Computed values

When Ti4C3Bi2 (space group P-3m1) is calculated with r2SCAN, the volume is 15.7 Å³/atom.

We ran a learned potential, on slabs that it relaxed and DFT didn't on Sc₃B₂C₃ (space group Cmmm) and found that its ⟨γ⟩_Wulff (MLIP-relaxed slabs, not DFT-relaxed) is 1.03 J/m2, its fractional contribution of the dominant facet family to the Wulff surface area, using MLFF-relaxed rather than DFT-relaxed slabs is 95 %, its flatness of the equilibrium crystal shape from slabs relaxed with a machine-learning potential rather than DFT is 1.04, its elongation of the Wulff construction from slabs optimized with a machine learning interatomic potential but not with DFT is 1.46 and its sphericity of the equilibrium crystal shape from slabs relaxed with a machine-learning potential rather than DFT is 0.84.

When V₁₃S₂₇ (space group P2₁) is calculated with r2SCAN+rVV10 (remark: the magnetic order is undecided), the net magnetization is 0.47 Bohr magnetons per atom.

We ran the study of adsorption in HSE06+D4 (starting from r2SCAN+rVV10's structures) on a (001)-oriented surface of BaSr₃Te₂Se₂ (space group P4/nmm) and found that its energy change on sulfur adsorption using the HSE06 hybrid functional with Grimme's D4 dispersion is 0.44 eV.

When GeH₂TeO₆ (space group P1) is calculated with r2SCAN+D4, the shear modulus μ is 32 GPa and the modulus of elasticity is 82 GPa.

We ran r2SCAN on a (001)-oriented surface of LaIrO₃ (space group Pnma) and found that its surface energy is 1.65 J/m2.

When a (112̄)-oriented surface of Y₅NbWO₁₂ (space group C2) is calculated with r2SCAN, the surface energy is 1.06 J/m2.

We ran r2SCAN on GaS (space group R-3m) and found that its net magnetization is 0.00 Bohr magnetons per atom.

When LiBi₄S₇ (space group P1) is calculated with r2SCAN+rVV10, the volume is 24.7 Å³/atom.

In the lab, Be3N2 (Ia-3) shows a volume of 6.75 Å³/atom (diffraction). When cubic Be₃N₂ is calculated with r2SCAN, the volume is 6.7 Å³/atom.

When a (103)-oriented surface of Ta₂Os (space group I4/mmm) is calculated with r2SCAN, the vacuum work function is 4.62 eV.

We ran r2SCAN on Al₂GeSiAs₂O₁₂ (space group Cmm2) and found that its bulk elastic modulus is 255 GPa.